First-principles data

Y2InGaO6 (space group R3), at p = 8 GPa by DFT (PBEsol) -> cell volume per atom 12.1 Å³/atom
RuCoSi4 (space group R-3m), at p = 4.5 GPa by MACE-MPA-0 (machine-learned potential) -> cell volume per atom 13.7 Å³/atom
In4AlSb2As3 (space group C2) by DFT (PBEsol) -> cell volume per atom 29.5 Å³/atom
Pt4B3 (space group C2/c) by r2SCAN meta-GGA -> cell volume per atom 12.3 Å³/atom
alpha-Sn (space group Fd-3m) by DFT (PBEsol) -> cell volume per atom 34.8 Å³/atom; vs experimental value: volume = 34.19 Å³/atom (diffraction)
Fe2Co4PbSi (space group R-3m) by DFT (PBE) -> cell volume per atom 12.7 Å³/atom
ordered Cd0.25Zn0.75Te (space group P-43m) by DFT (PBEsol) -> cell volume per atom 29.4 Å³/atom
KYSn2O6 (space group P4/mmm) by MACE-MPA-0 (machine-learned potential) -> cell volume per atom 13.5 Å³/atom
AgCu3Ru2S6 (space group C2/m) by PET-OMAD-S (machine-learned potential) -> cell volume per atom 18.6 Å³/atom
M-YTaO4 by DFT-LDA -> cell volume per atom 11.7 Å³/atom; vs experimental value: YTaO4 (P2/c): volume = 12.21 Å³/atom (diffraction)
Al5P2As2Sb (space group R3m) by PBE+D3(BJ) -> cell volume per atom 23.0 Å³/atom
Mo2SeTe3 (space group P3m1), +1% uniaxial strain along [11-20] by PET-MAD-S 1.6+D3(BJ) (machine-learned potential) -> cell volume per atom 24.4 Å³/atom
ordered Pd2Ge0.5Si0.5 (space group Pmmn) by MACE-MPA-0 (machine-learned potential) -> cell volume per atom 14.9 Å³/atom
La2Pt2GaAs (space group Imm2) by DFT (PBEsol) -> cell volume per atom 22.3 Å³/atom
ordered AlAs0.5P0.5 (space group Imm2) by DFT (PBEsol) -> cell volume per atom 17.1 Å³/atom
ordered Zr0.5Ti0.5I4 (space group P2) by DFT-LDA -> cell volume per atom 35.8 Å³/atom
Zn2As2O7 (space group C2/m), -1.2% biaxial strain in the (010) plane by DFT (PBE) -> cell volume per atom 12.4 Å³/atom; vs experimental value: unstrained Zn2As2O7 (C2/c): volume = 12.13 Å³/atom (240 K, diffraction)
HfZrSi2O8 (space group I-4m2), -1.6% uniaxial deformation along [100] by DFT (PBEsol) -> cell volume per atom 10.7 Å³/atom
Pt7Si4 (space group Imm2) by DFT (PBEsol) -> cell volume per atom 14.5 Å³/atom
Rb2Ni3S4 (space group Fmmm) by WC -> cell volume per atom 21.5 Å³/atom
ordered In0.25Ga0.75N (space group Pc) by GFN1-xTB (tight binding) -> cell volume per atom 13.9 Å³/atom
Co3Te4 (space group Fd-3m), ε_biax = +2% in the (001) plane by DFT (PBE) -> cell volume per atom 21.4 Å³/atom
TiSi3O8 (space group C2/m), ε_biax = +2.25% in the (010) plane by DFT (PBE) -> cell volume per atom 9.0 Å³/atom
ordered NbAs0.5P0.5 (space group Pc) by CHGNet 0.3.0+D3(BJ) (machine-learned potential) -> cell volume per atom 16.4 Å³/atom
ordered Cd0.5Hg0.5Se (space group P-4m2), at p = 2 GPa by SevenNet-0 (machine-learned potential) -> cell volume per atom 29.2 Å³/atom
Sr2GeMnO6 (space group P-3m1), at p = 4.5 GPa by MACE-MPA-0 (machine-learned potential) (remark: not the ground state) -> cell volume per atom 12.4 Å³/atom
ordered In0.6Ga0.4Sb (space group R3m), ε_biax = +0.75% in the (0001) plane by DFT-LDA -> cell volume per atom 31.8 Å³/atom
TiNbN2 (space group P4/mmm), ε_biax = +0.75% in the (001) plane by DFT (PBE) -> cell volume per atom 10.3 Å³/atom
ZrMn6Al3As3 (space group P-6m2), ε_biax = +4.5% in the (0001) plane by DFT (PBEsol) -> cell volume per atom 14.8 Å³/atom
ZrWGe2 (space group Immm) by DFT (PBE) -> cell volume per atom 17.6 Å³/atom
Cd5Hg3S4Se4 (space group R3m) by r2SCAN meta-GGA -> cell volume per atom 27.4 Å³/atom
SnSi2Ge3 (space group Imm2) by DFT (PBEsol) -> cell volume per atom 23.4 Å³/atom